Simulation summary

DFT (PBE) gives a 2D form of Td-tungsten ditelluride (1L) a density of states within about 0.2 eV of the Fermi level of 0.161 states/eV per atom.
SCAN gives ZrSnS2Se2 [Pm] (remark: doubtful: it includes the strain energy of another functional's geometry) a formation energy of -0.96 eV per atom.
DFT (PBE) predicts that Nb2CN(11-20) surface [P3m1] (d_slab = 6.5 Å) has a density of states within about 0.2 eV of the Fermi level of 0.532 states/eV per atom.
DFT-LDA gives the (100) surface of Al2BN3 [Cmc21] (4.5 Å film) an ionization potential of 4.83 eV.
DFT (PBE) predicts that L12 PtNi3 has a net magnetic moment of 0.61 μB per atom. Experiment gives PtNi3 (Pm-3m) a saturation moment per atom of 0.38 μB (Cu3Au type (L1_2), ordered, annealed, ordered; extrapolated to 0 K).
r2SCAN+D3(BJ) predicts that a 2D form of InGaSSe [P3m1] (1L) (remark: doubtful: it includes the strain energy of another functional's geometry) has a formation energy of -0.63 eV per atom.
DFT (PBE) gives the (11-20) surface of Si2CGe [R3m] (3.6 Å film) a mean distance to the nearest neighbour of 1.950 Å, a distance between the film's outermost nuclei of 2.744 Å and a shortest distance between two atoms of 1.818 Å.
DFT-LDA gives a neutral In vacancy in Cu2InAlSe4 [I-4] (vs. pure elements, 32 atoms/cell) (remark: doubtful: it includes the strain energy of another functional's geometry) a formation energy of 3.02 eV.
DFT-LDA gives HfZrGe2O8 [I-4m2] a bulk modulus of 226 GPa.
DFT (PBE) gives LiNbO3-type lithium tantalate a volume of 10.9 Å³ per atom. When LiTaO3 (R3c) is measured, the volume is 10.56 Å³/atom (diffraction).
MACE-MPA-0 (machine-learned potential) gives ordered Ga0.2Al0.8As [Imm2] a shear modulus (Hill average) of 34.84 GPa and a Young's modulus (Hill average) of 91.38 GPa.
SevenNet-l3i5 (machine-learned potential) predicts that molybdenum diphosphide(010) surface [Cmc21] (d_slab = 11.1 Å) has a surface energy of 0.76 J/m².